First-principles data

HSE06 hybrid DFT run on LaCuS2 (space group P3m1), at 1 GPa finished: calculated minimum direct energy gap = 2.881 eV
CAM-B3LYP run on GeH (space group R-3m), on the lattice of SiH finished: calculated minimum direct energy gap = 5.103 eV
evGW0@r2SCAN run on K2ScInO4 (space group P2/m), lattice fixed to that of K2TlInO4 finished: calculated minimum direct energy gap = 4.662 eV
B1WC run on LiHfRhSi (space group F-43m) finished: calculated minimum direct energy gap = 2.870 eV
SG4 run on orthorhombic ZnGeN2 (space group Pna21), +2% uniaxial strain along [100] finished: calculated minimum direct energy gap = 1.786 eV; vs measured: unstrained ZnGeN2 (beta-NaFeO2-type orthorhombic, Pna21): band gap = 3.4 eV (powder, UV-vis diffuse reflectance)
HISS run on Mg2Cd3S2Se3 (space group R3m), lattice fixed to that of Mg2Zn3S2Se3 finished: calculated minimum direct energy gap = 2.751 eV
HSE06 hybrid DFT run on FeRu3Ga12 (space group Amm2) finished: calculated minimum direct energy gap = 1.254 eV
r2SCAN meta-GGA run on Cu2MgO4 (space group I4_1/amd) finished: calculated minimum direct energy gap = 1.077 eV
r2SCAN meta-GGA run on Si2CN4 (space group Aea2), +2.4% uniaxial strain parallel to [100] finished: calculated minimum direct energy gap = 5.003 eV
CAM-B3LYP run on Li3YAs2 (space group P-3m1) finished: calculated minimum direct energy gap = 4.410 eV
DFT-LDA run on VRhSn (space group F-43m), lattice fixed to that of TaRhSn finished: calculated minimum direct energy gap = 0.721 eV
GGA-PBEsol run on SrMoSe4 (space group I4_1/a) finished: calculated minimum direct energy gap = 0.295 eV